Q: What does r2SCAN give for Ti (space group Im-3m)?
A: The a-axis length is 3.254 angstrom, the mass density is 4.616 g/cm3, the ⟨d_NN⟩ is 2.818 angstrom and the average distance d_avg from Ti to the 8 nearest atoms is 2.818 angstrom.
When Ti (Im-3m) is measured, a = 3.32 Å (bcc) and the density is 4.35 g/cm³ (β, high-temperature phase, first solid formed on freezing).

Q: What does r2SCAN give for the point defect Sr(Y) in LuYO₃ (space group #148) (1 in every 6 substituted)?
A: The a-axis length is 5.725 angstrom, the c-axis length is 15.09 angstrom, the average distance from the dopant site to its 6 nearest neighbors is 2.510 angstrom and the atomic volume change ΔΩ/Ω_0 is 1.517 %.

Task: estimate the r2SCAN result for Zr₂Hf₄CN₅ (space group #12).
Answer: a-axis length 5.588 angstrom, unit-cell edge length b 9.719 angstrom and c-axis length 5.586 angstrom

Task: estimate the r2SCAN result for Pd3Ge (space group Pnma).
Answer: a-axis length 5.786 angstrom, unit-cell edge length b 7.744 angstrom, c-axis length 5.412 angstrom, mass density 10.73 g/cm3, ⟨d_NN⟩ 2.438 angstrom and closest atom–atom distance 2.438 angstrom

Task: estimate the r2SCAN result for Y substituting for Pt (site 2 of 3) in Pt3Al (space group P4/mbm) (1 in 24).
Answer: a-axis length 5.497 angstrom, c-axis length 8.003 angstrom, average distance from the dopant site to its 13 nearest neighbors 2.909 angstrom and atomic volume change ΔΩ/Ω_0 2.494 %

Task: estimate the r2SCAN result for RuMo₇N₈ (space group #156).
Answer: a-axis length 5.730 angstrom and c-axis length 5.645 angstrom

Task: estimate the HSE06 result for Cd₄MgS₃Se₂ (space group #8).
Answer: a-axis length 7.289 angstrom, unit-cell edge length b 4.209 angstrom, c-axis length 17.35 angstrom, mass density 4.588 g/cm3, ⟨d_NN⟩ 2.558 angstrom and average distance d_avg from Se to the 4 nearest atoms 2.602 angstrom

Task: estimate the r2SCAN result for K8Na3Tl13 (space group R-3m).
Answer: a-axis length 11.13 angstrom and c-axis length 23.37 angstrom
When it is measured, a = 11.089, c = 23.154 Å (X-ray diffraction).

Q: What does r2SCAN+rVV10 give for Sn₅Ge₃O₈ (space group #25)?
A: The a-axis length is 5.234 angstrom, the unit-cell edge length b is 5.241 angstrom, the c-axis length is 9.261 angstrom, the mass density is 6.140 g/cm3, the ⟨d_NN⟩ is 2.110 angstrom and the mean interlayer spacing ⟨d⟩ is 9.261 angstrom.

Task: estimate the r2SCAN result for NiPt₂Ge₄ (space group #166).
Answer: a-axis length 3.920 angstrom and c-axis length 26.18 angstrom

Task: estimate the r2SCAN result for TaNaN₂ (space group #166).
Answer: a-axis length 3.124 angstrom, c-axis length 16.88 angstrom, mass density 8.097 g/cm3, ⟨d_NN⟩ 2.205 angstrom and average distance d_avg from Na to the 6 nearest atoms 2.494 angstrom
When it is measured, a = 3.139, c = 16.925 Å.

Q: What does r2SCAN give for Y₄CTe₂ (space group #12)?
A: The a-axis length is 12.21 angstrom, the unit-cell edge length b is 3.914 angstrom, the c-axis length is 8.224 angstrom, the mass density is 5.883 g/cm3, the ⟨d_NN⟩ is 2.661 angstrom and the conventional unit cell angle β is 116.6 degrees.

Q: What does r2SCAN give for Ni3Zn2O8 (space group C2/m)?
A: The a-axis length is 9.685 angstrom, the unit-cell edge length b is 5.591 angstrom, the c-axis length is 4.812 angstrom and the conventional unit cell angle β is 103.8 degrees.

Q: What does r2SCAN give for AgMg₂Ca₃ (space group #12)?
A: The a-axis length is 5.455 angstrom, the unit-cell edge length b is 16.32 angstrom and the c-axis length is 7.826 angstrom.

Task: estimate the PBEsol result for the point defect Nb(V) in MgV₂O₆ (magnesium metavanadate) (space group #12) (1 in every 12 substituted) (remark: doubtful: a label or description may not fit the structure that was computed).
Answer: a-axis length 9.916 angstrom, unit-cell edge length b 3.474 angstrom, c-axis length 7.030 angstrom, average distance from the dopant site to its 5 nearest neighbors 1.925 angstrom and atomic volume change ΔΩ/Ω_0 1.118 %

Task: estimate the r2SCAN result for the point defect Sb(P) (site 3 of 5) in Mo₈P₅ (space group #6) (1 in every 10 substituted).
Answer: a-axis length 6.582 angstrom, unit-cell edge length b 3.298 angstrom, c-axis length 9.401 angstrom, average distance from the dopant site to its 7 nearest neighbors 2.686 angstrom and atomic volume change ΔΩ/Ω_0 3.242 %

Q: What does r2SCAN+D3(BJ) give for SnZrSe₄ (space group #31)?
A: The a-axis length is 3.793 angstrom, the unit-cell edge length b is 6.688 angstrom, the c-axis length is 12.43 angstrom, the mass density is 5.535 g/cm3, the ⟨d_NN⟩ is 2.688 angstrom and the mean interlayer spacing ⟨d⟩ is 6.217 angstrom.

Task: estimate the r2SCAN result for the point defect Si(Al) in AlNb₄C₂P (space group #187) (1 in every 4 substituted).
Answer: a-axis length 3.225 angstrom, c-axis length 12.51 angstrom, average distance from the dopant site to its 12 nearest neighbors 3.013 angstrom and atomic volume change ΔΩ/Ω_0 -0.719 %

Q: What does PBEsol give for HgCd₂S₂Se (space group #36)?
A: The a-axis length is 12.59 angstrom, the unit-cell edge length b is 7.271 angstrom, the c-axis length is 6.850 angstrom, the mass density is 6.020 g/cm3, the ⟨d_NN⟩ is 2.549 angstrom and the average distance d_avg from Hg to the 4 nearest atoms is 2.603 angstrom.

Task: estimate the r2SCAN result for Ag substituting for Pt in Pt2ZnGa2 (space group P-3m1) (16.7% Ag).
Answer: a-axis length 4.283 angstrom, c-axis length 5.175 angstrom, average distance from the dopant site to its 11 nearest neighbors 2.781 angstrom and atomic volume change ΔΩ/Ω_0 1.772 %

Q: What does HSE06 give for NaKPH (space group #156)?
A: The a-axis length is 4.974 angstrom, the c-axis length is 4.343 angstrom, the mass density is 1.679 g/cm3, the ⟨d_NN⟩ is 2.183 angstrom and the closest atom–atom distance is 1.443 angstrom.

Task: estimate the r2SCAN result for Zn₂CdMgTe₄ (space group #82).
Answer: a-axis length 6.338 angstrom and c-axis length 12.52 angstrom

Task: estimate the r2SCAN result for rock-salt manganese monosulfide.
Answer: a-axis length 5.222 angstrom, mass density 4.058 g/cm3, ⟨d_NN⟩ 2.611 angstrom and average distance d_avg from Mn to the 6 nearest atoms 2.611 angstrom
Experiment gives it a = 5.224 Å (face-centred cubic) and a density of 4.053 g/cm³ (alabandite, calculated from cell, X-ray cell).

Q: What does HSE06 give for Cu2MnSiSe4 (space group Pmn21)?
A: The a-axis length is 7.963 angstrom, the unit-cell edge length b is 6.820 angstrom and the c-axis length is 6.535 angstrom.

Task: estimate the r2SCAN result for AlInV₄C₂ (space group #187).
Answer: a-axis length 2.949 angstrom, c-axis length 13.32 angstrom, mass density 6.117 g/cm3, ⟨d_NN⟩ 2.217 angstrom and closest atom–atom distance 2.012 angstrom

Task: estimate the r2SCAN result for the point defect Be(Zn) in stannite-type copper zinc tin sulfide (1 in every 4 substituted).
Answer: a-axis length 5.361 angstrom, c-axis length 10.82 angstrom, average distance from the dopant site to its 4 nearest neighbors 2.168 angstrom and atomic volume change ΔΩ/Ω_0 -1.886 %

Task: estimate the r2SCAN result for Al₂Ba₃GeSi (space group #15).
Answer: a-axis length 6.725 angstrom, unit-cell edge length b 19.99 angstrom, c-axis length 6.725 angstrom, mass density 4.227 g/cm3, ⟨d_NN⟩ 2.973 angstrom and conventional unit cell angle β 99.99 degrees

Q: What does r2SCAN give for the point defect Ir(Ni) in B2 nickel monoaluminide (space group #221) (1 in every 16 substituted)?
A: The a-axis length is 2.874 angstrom, the average distance from the dopant site to its 8 nearest neighbors is 2.539 angstrom and the atomic volume change ΔΩ/Ω_0 is 1.160 %.

Task: estimate the r2SCAN result for MgB2S4 (space group I4/m).
Answer: a-axis length 6.862 angstrom and c-axis length 5.194 angstrom

Task: estimate the r2SCAN result for the point defect Cl(P) in Ti₅SbP₂ (space group #140) (12.5% Cl doping).
Answer: a-axis length 6.574 angstrom, c-axis length 11.76 angstrom, average distance from the dopant site to its 9 nearest neighbors 2.611 angstrom and atomic volume change ΔΩ/Ω_0 0.345 %

Q: What does r2SCAN+D3(BJ) give for the point defect Nb(Ti) in TiSe₂ (titanium diselenide) (space group #12) (1 in every 12 substituted)?
A: The a-axis length is 6.112 angstrom, the unit-cell edge length b is 3.528 angstrom, the c-axis length is 6.566 angstrom, the average distance from the dopant site to its 6 nearest neighbors is 2.581 angstrom and the atomic volume change ΔΩ/Ω_0 is -0.119 %.

Task: estimate the r2SCAN result for B-Ta2O5 (space group C2/c).
Answer: a-axis length 12.85 angstrom, unit-cell edge length b 4.873 angstrom, c-axis length 5.542 angstrom, mass density 8.714 g/cm3, ⟨d_NN⟩ 1.896 angstrom and conventional unit cell angle β 103.8 degrees
Experimentally, Ta2O5 (C2/c) has a = 12.785, b = 4.854, c = 5.528 Å (X-ray powder diffraction, on the paper's own axes). Experimentally, Ta2O5 (phase not stated) has a density of 7.93 g/cm³ (298 K).